DFT results

Gd2BiO2 [I4/mmm] (+1% biaxial strain parallel to (001)) was studied in PBEsol, where its net magnetic moment equals 2.79 μB per atom.
ScCu2InO4 [P-3m1] was studied in HSE06, where its computed smallest direct gap equals 3.100 eV.
Within PBEsol, ZrS2 [Fd-3m] is found to have a highest zone-centre vibration of the computed cell of 327.5 cm⁻¹.
Within PBEsol, LaYPt2 [Amm2] (remark: without LO-TO splitting) is found to have a highest zone-center phonon frequency of 154 cm⁻¹.
Within rVV10, SnP [R3m] is found to have a lowest optical phonon at the zone centre (negative if imaginary) of 42.38 cm⁻¹.
Within r2SCAN, OsB2 [P63/mmc] is found to have a density of 12.98 g/cm³, a mean distance to the nearest neighbour of 1.977 Å, a lattice constant a of 2.930 Å, a lattice constant c of 7.292 Å and a mean distance from the Os site to its 8 nearest neighbours of 2.217 Å. Experiment gives it a = 2.916, c = 7.376 Å (powder X-ray diffraction). Experiment gives OsB2 (orthorhombic, Pmmn) a density of 12.83 g/cm³ (theoretical density from lattice).
TiB2 [I4_1/amd] was studied in PBEsol, where its volume equals 8.3 Å³ per atom. Experimentally, TiB2 (P6/mmm) has a volume of 8.55 Å³/atom (diffraction).
Within WC, SiO2 [P2_1] is found to have a computed band gap of 5.69 eV. Experiment gives SiO2 (quartz, P3121) a band gap of 9.0 eV (approximate).
HfZrO4 [Cmmm] was studied in PET-OMAD-S (machine-learned potential), where its volume equals 12.5 Å³ per atom.
Ta4Cu3AgAl4 [P2/m] was studied in MACE-MPA-0 (machine-learned potential), where its formation energy equals -0.20 eV per atom.
Ti6CuSn2 [P-62m] was studied in HSE06, where its computed band gap equals 0.00 eV.
Zr2CoNi [P21/m] (+1% biaxial strain in the (001) plane) was studied in HISS, where its volume equals 16.1 Å³ per atom.
Within vdW-DF3-opt2, Cs3AuC4N4 [R3c] is found to have a formation energy of -0.23 eV per atom.
HfZrGe2 [Pm] was studied in r2SCAN, where its density of states within about 0.4 eV of the Fermi level equals 0.351 states/eV per atom, its highest zone-centre vibration of the computed cell equals 264.3 cm⁻¹ and its energy of mixing from ZrGe and HfGe in the Cmcm structure equals 1.202 meV/atom.
Ti4Ru [I4/m] was studied in AM05, where its computed band gap equals 0.00 eV.
ordered GaSb0.875As0.125 [F-43m] was studied in PET-MAD-S 1.6+D3(BJ) (machine-learned potential), where its volume equals 27.7 Å³ per atom.
Within PBEsol, NaAuS3 [C2/c] is found to have a mean electron effective mass of 0.49 electron masses.
Within LDA, tetradymite-type Bi2Se2Te (under 1.5 GPa) is found to have a computed band gap of 0.49 eV. When Bi2Se2Te (alloy, R-3m) at ambient pressure is measured, the band gap is 0.25 eV (ARPES at 10-80 K).
N2S3O [Cc] (at 4 GPa) was studied in rVV10 (remark: without LO-TO splitting), where its highest zone-center phonon frequency equals 1003 cm⁻¹.
LiNi4Sb [F-43m] was studied in PBEsol, where its bulk modulus equals 147 GPa.
SrAl2P2 [P6_3/mmc] (keeping the SrAl2As2 lattice) was studied in r2SCAN0, where its computed band gap equals 1.54 eV.
Ba2SnO4 [P2_1/m] (under 4 GPa) was studied in r2SCAN, where its volume equals 18.5 Å³ per atom. As measured, Ba2SnO4 (I4/mmm) at ambient pressure has a volume of 16.17 Å³/atom (diffraction).
ZnZr2Sn [I4/mmm] was studied in LDA, where its density of states within about 0.2 eV of the Fermi level equals 0.625 states/eV per atom and its mean Fermi velocity equals 4.453 10⁵ m/s.
TiFeNiAl [F-43m] (+1.5% biaxial strain parallel to (001)) was studied in mBEEF, where its volume equals 12.5 Å³ per atom.